hybrid DFT (HSE06) gives MoSeS (P-3m1) a computed smallest direct band-gap energy E$_g$,dir of 2.03 eV and a computed band gap including spin-orbit coupling of 1.21 eV. In the lab, MoSeS (P3m1) shows a band gap of 1.96 eV (film, 1 layer, 13 K, scanning tunnelling spectroscopy).
r2SCAN+U gives Mg2CrWO6 (P1) a computed smallest direct band-gap energy E$_g$,dir of 1.41 eV.
hybrid DFT (HSE06) predicts that ZnAgLiSiO$_4$ (I-4) has a computed smallest direct band-gap energy E$_g$,dir of 3.77 eV and a computed band gap including spin-orbit coupling of 2.82 eV.
hybrid DFT (HSE06) predicts that TaLu$_3$O$_7$ (P1) has a computed smallest direct band-gap energy E$_g$,dir of 5.14 eV, a ρ$_{calc}$ of 9.85 g/cc and an energy above the convex hull of competing phases of 15 meV/atom.
optB86b-vdW predicts that B$_2$S$_3$ (P-62c) has a computed smallest direct band-gap energy E$_g$,dir of 2.47 eV.
DFT (r2SCAN) predicts that TlAsF$_6$ (R-3) has a computed smallest direct band-gap energy E$_g$,dir of 5.39 eV.
hybrid DFT (HSE06) gives ZrHf$_2$O$_6$ (P2$_1$/c) a computed smallest direct band-gap energy E$_g$,dir of 5.44 eV, a ρ$_{calc}$ of 8.65 g/cc and an energy above the convex hull of competing phases of 0 meV/atom.
hybrid DFT (HSE06) predicts that LaOBr (I4/mmm) has a computed smallest direct band-gap energy E$_g$,dir of 5.67 eV. As measured, LaOBr (P4/nmm) has a band gap of 5.35 eV (powder, diffuse reflectance).
DFT (r2SCAN) gives KNaTeOF6 (P21/c) a computed smallest direct band-gap energy E$_g$,dir of 3.53 eV.
hybrid DFT (HSE06) predicts that BiMg$_2$I (I-42d) has a computed smallest direct band-gap energy E$_g$,dir of 1.66 eV.
hybrid DFT (HSE06) predicts that BiLa$_3$O$_6$ (R-3) has a computed smallest direct band-gap energy E$_g$,dir of 3.97 eV.
DFT (r2SCAN) gives InLa$_2$O$_2$ (I4/mmm) a computed smallest direct band-gap energy E$_g$,dir of 0.37 eV.
hybrid DFT (HSE06) gives Nd$_2$NI$_3$ (C2/m) (remark: 4f levels left out) a computed smallest direct band-gap energy E$_g$,dir of 2.09 eV and a computed band gap including spin-orbit coupling of 1.84 eV.
hybrid DFT (HSE06) predicts that InSr$_3$N$_3$ (P6$_3$/m) has a computed smallest direct band-gap energy E$_g$,dir of 1.31 eV.
hybrid DFT (HSE06) predicts that rutile GeO2 (P42/mnm) has a computed smallest direct band-gap energy E$_g$,dir of 3.82 eV. Experimentally, it has a band gap of 4.6 eV (rutile, single crystal, spectroscopic ellipsometry).
hybrid DFT (HSE06) predicts that Mg2SnIrSbO8 (C2) has a computed smallest direct band-gap energy E$_g$,dir of 2.96 eV, a ρ$_{calc}$ of 6.57 g/cc and an energy above the convex hull of competing phases of 40 meV/atom.